Relaxed structures from a DFT study of 3C-SiC (F-43m) with In on 0.926% of the Si sites (4.5×10²⁰ cm⁻³); periodic array of neutral dopants, at the undoped r2SCAN lattice

They can include metastable forms, forms that only their symmetry keeps from distorting, and reference structures, such as a clean host or a free molecule. Many lattices were held, and may come from another functional.

A doped cell (108 C, 1 In and 107 Si atoms, net moment 0.4 μB), relaxed in r2SCAN on the undoped crystal's lattice:
216
Lattice="13.07 0 0 0 13.07 0 0 0 13.07" pbc="T T T"
In 0 0 0
Si 4.356 0 0
Si 8.714 0 0
Si 2.206 2.206 0.014
Si 6.535 2.18 0
Si 0 4.356 0
Si 4.37 4.37 0
Si 8.7 4.37 0
Si 2.18 6.535 0
Si 6.535 6.535 0
Si 10.89 6.535 0
Si 0 8.714 0
Si 4.37 8.7 0
Si 8.7 8.7 0
Si 6.535 10.89 0
Si 10.864 10.864 0.014
C 5.447 1.09 1.09
C 9.801 1.09 1.09
C 3.297 3.297 1.094
C 7.622 3.27 1.091
C 11.98 3.269 1.09
C 1.09 5.447 1.09
C 9.8 5.448 1.091
C 5.453 5.453 1.091
C 3.27 7.622 1.091
C 7.617 7.617 1.091
C 11.98 7.623 1.09
C 1.09 9.801 1.09
C 5.448 9.8 1.091
C 9.773 9.773 1.094
C 3.269 11.98 1.09
C 7.623 11.98 1.09
C 1.229 1.229 1.229
C 11.841 11.841 1.229
Si 2.206 0.014 2.206
Si 6.535 0 2.18
Si 0.014 2.206 2.206
Si 4.364 2.183 2.183
Si 8.712 2.179 2.179
Si 2.183 4.364 2.183
Si 6.536 4.359 2.18
Si 10.891 4.358 2.179
Si 0 6.535 2.18
Si 4.359 6.536 2.18
Si 8.711 6.534 2.18
Si 2.179 8.712 2.179
Si 6.534 8.711 2.18
Si 10.887 8.706 2.183
Si 4.358 10.891 2.179
Si 8.706 10.887 2.183
Si 13.056 10.864 2.206
Si 10.864 13.056 2.206
C 3.297 1.094 3.297
C 7.622 1.091 3.27
C 11.98 1.09 3.269
C 1.094 3.297 3.297
C 5.451 3.273 3.273
C 9.802 3.269 3.269
C 7.624 5.446 3.27
C 11.979 5.448 3.27
C 3.273 5.451 3.273
C 1.091 7.622 3.27
C 5.446 7.624 3.27
C 9.798 7.619 3.273
C 3.269 9.802 3.269
C 7.619 9.798 3.273
C 11.976 9.773 3.297
C 1.09 11.98 3.269
C 5.448 11.979 3.27
C 9.773 11.976 3.297
Si 0 0 4.356
Si 4.37 0 4.37
Si 8.7 0 4.37
Si 2.183 2.183 4.364
Si 6.536 2.18 4.359
Si 10.891 2.179 4.358
Si 0 4.37 4.37
Si 4.358 4.358 4.358
Si 8.713 4.357 4.357
Si 2.18 6.536 4.359
Si 6.535 6.535 4.357
Si 10.89 6.534 4.359
Si 0 8.7 4.37
Si 4.357 8.713 4.357
Si 8.712 8.712 4.358
Si 2.179 10.891 4.358
Si 6.534 10.89 4.359
Si 10.887 10.887 4.364
C 1.09 1.09 5.447
C 9.8 1.091 5.448
C 7.624 3.27 5.446
C 11.979 3.27 5.448
C 5.447 5.447 5.447
C 9.8 5.446 5.446
C 3.27 7.624 5.446
C 7.623 7.623 5.447
C 1.091 9.8 5.448
C 5.446 9.8 5.446
C 3.27 11.979 5.448
C 11.98 11.98 5.447
C 5.453 1.091 5.453
C 3.273 3.273 5.451
C 1.091 5.453 5.453
C 11.979 7.617 5.453
C 9.798 9.798 5.451
C 7.617 11.979 5.453
Si 2.18 0 6.535
Si 6.535 0 6.535
Si 10.89 0 6.535
Si 0 2.18 6.535
Si 4.359 2.18 6.536
Si 8.711 2.18 6.534
Si 2.18 4.359 6.536
Si 6.535 4.357 6.535
Si 10.89 4.359 6.534
Si 0 6.535 6.535
Si 4.357 6.535 6.535
Si 8.713 6.535 6.535
Si 2.18 8.711 6.534
Si 6.535 8.713 6.535
Si 10.89 8.711 6.536
Si 0 10.89 6.535
Si 4.359 10.89 6.534
Si 8.711 10.89 6.536
C 3.27 1.091 7.622
C 7.617 1.091 7.617
C 11.98 1.09 7.623
C 1.091 3.27 7.622
C 5.446 3.27 7.624
C 9.798 3.273 7.619
C 3.27 5.446 7.624
C 7.623 5.447 7.623
C 11.979 5.453 7.617
C 1.091 7.617 7.617
C 5.447 7.623 7.623
C 9.8 7.624 7.624
C 3.273 9.798 7.619
C 7.624 9.8 7.624
C 11.979 9.8 7.622
C 1.09 11.98 7.623
C 5.453 11.979 7.617
C 9.8 11.979 7.622
Si 0 0 8.714
Si 4.37 0 8.7
Si 8.7 0 8.7
Si 2.179 2.179 8.712
Si 6.534 2.18 8.711
Si 10.887 2.183 8.706
Si 0 4.37 8.7
Si 4.357 4.357 8.713
Si 8.712 4.358 8.712
Si 2.18 6.534 8.711
Si 6.535 6.535 8.713
Si 10.89 6.536 8.711
Si 0 8.7 8.7
Si 4.358 8.712 8.712
Si 8.713 8.713 8.713
Si 2.183 10.887 8.706
Si 6.536 10.89 8.711
Si 10.891 10.891 8.712
C 1.09 1.09 9.801
C 5.448 1.091 9.8
C 9.773 1.094 9.773
C 3.269 3.269 9.802
C 7.619 3.273 9.798
C 11.976 3.297 9.773
C 1.091 5.448 9.8
C 5.446 5.446 9.8
C 9.798 5.451 9.798
C 3.273 7.619 9.798
C 7.624 7.624 9.8
C 11.979 7.622 9.8
C 1.094 9.773 9.773
C 5.451 9.798 9.798
C 9.802 9.802 9.802
C 3.297 11.976 9.773
C 7.622 11.979 9.8
C 11.98 11.98 9.801
Si 6.535 0 10.89
Si 10.864 0.014 10.864
Si 4.358 2.179 10.891
Si 8.706 2.183 10.887
Si 13.056 2.206 10.864
Si 2.179 4.358 10.891
Si 6.534 4.359 10.89
Si 10.887 4.364 10.887
Si 0 6.535 10.89
Si 4.359 6.534 10.89
Si 8.711 6.536 10.89
Si 2.183 8.706 10.887
Si 6.536 8.711 10.89
Si 10.891 8.712 10.891
Si 0.014 10.864 10.864
Si 4.364 10.887 10.887
Si 8.712 10.891 10.891
Si 2.206 13.056 10.864
C 11.841 1.229 11.841
C 1.229 11.841 11.841
C 3.269 1.09 11.98
C 7.623 1.09 11.98
C 1.09 3.269 11.98
C 5.448 3.27 11.979
C 9.773 3.297 11.976
C 3.27 5.448 11.979
C 11.98 5.447 11.98
C 7.617 5.453 11.979
C 1.09 7.623 11.98
C 5.453 7.617 11.979
C 9.8 7.622 11.979
C 3.297 9.773 11.976
C 7.622 9.8 11.979
C 11.98 9.801 11.98
C 5.447 11.98 11.98
C 9.801 11.98 11.98
Si 10.864 2.206 13.056
Si 2.206 10.864 13.056
